## PbGeCS (P3m1, No. 156), -1.5% (0001) biaxial strain
PBE+D3 results
V/N: 20.3 Å^3/atom

## ordered HgSe0.5Te0.5 (R3m, No. 160), -2% axial strain in the [0001] direction
PET-OMat-S (machine-learned potential) results
V/N: 33.6 Å^3/atom

## Ru2MoTi (P4/mmm, No. 123)
WC results
V/N: 14.3 Å^3/atom

## Ga5P2Bi3 (Imm2, No. 44), -3% (100) biaxial strain
PET-OMAD-S (machine-learned potential) results
V/N: 25.4 Å^3/atom

## ordered W0.5Mo0.5 (R-3m, No. 166)
GGA-PBEsol results
V/N: 16.0 Å^3/atom

## Pb3S2Se (I4/mmm, No. 139)
r²SCAN results
V/N: 27.6 Å^3/atom

## GeSb2SeTe3 (Imm2)
PET-OMat-S (machine-learned potential) results
V/N: 31.9 Å^3/atom

## NbZr2O6 (P-3m1), -0.5% biaxial strain in the (11-20) plane
GGA-PBE results
V/N: 10.9 Å^3/atom

## ordered Ga0.5Al0.5P (P3m1, No. 156)
GGA-PBE results
V/N: 20.9 Å^3/atom

## SrHfBi2Sb2 (Aem2), +1.5% biaxial strain in the (100) plane
PET-MAD-S 1.6 (machine-learned potential) results
V/N: 30.6 Å^3/atom

## L10 ZnPt
PET-OMAD-S (machine-learned potential) results
V/N: 13.9 Å^3/atom
experiment: volume = 14.40 Å³/atom (diffraction)

## SiO2 (Cc, No. 9)
non-SCC DFTB (tight binding) results
V/N: 14.3 Å^3/atom
experiment: volume = 14.74 Å³/atom (diffraction)

## CuLi2As (Fm-3m, No. 225)
vdW-DF-cx results
V/N: 13.5 Å^3/atom

## LiNaB2O4 (I-4, No. 82), -2.4% axial strain in the [110] direction
PBE+D3(BJ) results
V/N: 7.9 Å^3/atom

## Pt3Al7 (Im-3m), -3% biaxial strain in the (110) plane
DFT-LDA results
V/N: 15.8 Å^3/atom

## HfSi3C4 (P-4m2, No. 115)
GGA-PBEsol results
V/N: 11.6 Å^3/atom

## HfTi3VN5 (Cm), +2% biaxial strain in the (100) plane
MACE-MPA-0 (machine-learned potential) results
V/N: 10.1 Å^3/atom

## TiWN2 (R-3m), at 1.5 GPa
GGA-PBEsol results
V/N: 9.6 Å^3/atom

## LiFeP (P4/nmm), +3% uniaxial strain along [110]
PET-OMAD-S (machine-learned potential) results
V/N: 13.1 Å^3/atom

## bcc Fe (Im-3m, No. 229)
GGA-PBE results
V/N: 11.5 Å^3/atom
experiment: volume = 11.77 Å³/atom (300 K, diffraction)

## beta-quartz GeO2
GGA-PBE results
V/N: 16.8 Å^3/atom
experiment: GeO2 (P42/mnm): volume = 9.21 Å³/atom (diffraction)

## ordered Cd0.2Zn0.8S (R3m, No. 160)
MACE-MPA-0 (machine-learned potential) results
V/N: 21.3 Å^3/atom

## HgZnOSe (P3m1)
GGA-PBEsol results
V/N: 18.8 Å^3/atom

## anatase HfO2
MACE-MPA-0 (machine-learned potential) results
V/N: 14.2 Å^3/atom
experiment: HfO2 (P21/c): volume = 11.53 Å³/atom (diffraction)

## SnGeSb2Te5 (Cm, No. 8), -1% (010) biaxial strain
GGA-PBEsol results
V/N: 30.5 Å^3/atom

## Mn11Cr12B6 (Fm-3m, No. 225)
GGA-PBE results
V/N: 10.3 Å^3/atom

## Cd4PbS5 (C2/m, No. 12)
r²SCAN results
V/N: 21.4 Å^3/atom

## InNaO (P4/mmm), -1.5% biaxial strain in the (001) plane
GGA-PBE results
V/N: 17.1 Å^3/atom

## CsPbBr2I (P4/mmm), -0.8% uniaxial strain along [110]
PET-MAD-S 1.6 (machine-learned potential) results
V/N: 44.7 Å^3/atom

## ordered InTe0.5S0.5 (Fmmm, No. 69), +1% (001) biaxial strain
GGA-PBEsol results
V/N: 28.4 Å^3/atom

## NiPtSi2 (Pmc2_1, No. 26)
PET-OMat-S (machine-learned potential) results
V/N: 13.7 Å^3/atom

## Pb4Pd (Ccce, No. 68), -1% axial strain in the [010] direction
EAM (force field) results
V/N: 28.9 Å^3/atom